{"formula": "Ca2Au2Pb", "sg": "P4/mbm", "case": "+2% uniaxial strain parallel to [110]", "experiment": "unstrained Ca2Au2Pb (P4/mbm): a = 8.038, c = 3.825 Å (293 K, diffraction)", "xc": "DFT-r2SCAN", "cell length a [Å]": 8.079, "length of lattice vector c [Å]": 3.864, "D_calc [g/cc]": 8.973, "avg. NN distance r_NN [Å]": 2.968, "d_min(Au–first shell) [Å]": 2.786, "maximum first-shell Au–neighbour separation r_max [Å]": 3.225}
{"formula": "copper scandium oxide (CuScO2)", "sg": "R3m", "case": "at 1.5 GPa", "xc": "DFT-PBE", "cell length a [Å]": 3.468, "length of lattice vector c [Å]": 14.74, "D_calc [g/cc]": 4.556, "avg. NN distance r_NN [Å]": 1.988, "Sc-site bond length averaged over the 4 nearest neighbours [Å]": 2.029}
{"formula": "Cu3P", "sg": "P-3m1", "experiment": "a = 4.092, c = 7.186 Å (high-temperature hexagonal, modification stable above 550 C); Cu3P (Cu3As type): density 7.15 g/cm³ (298 K)", "xc": "DFT-PBEsol", "cell length a [Å]": 3.991, "length of lattice vector c [Å]": 7.136, "D_calc [g/cc]": 7.476, "avg. NN distance r_NN [Å]": 2.330}
{"formula": "Si4Ge2As3P3", "case": "nanosheet", "xc": "DFT-PBE", "cell length a [Å]": 3.654, "length of lattice vector b [Å]": 21.27, "avg. NN distance r_NN [Å]": 2.343, "height difference Δz between the highest and lowest atoms [Å]": 4.856}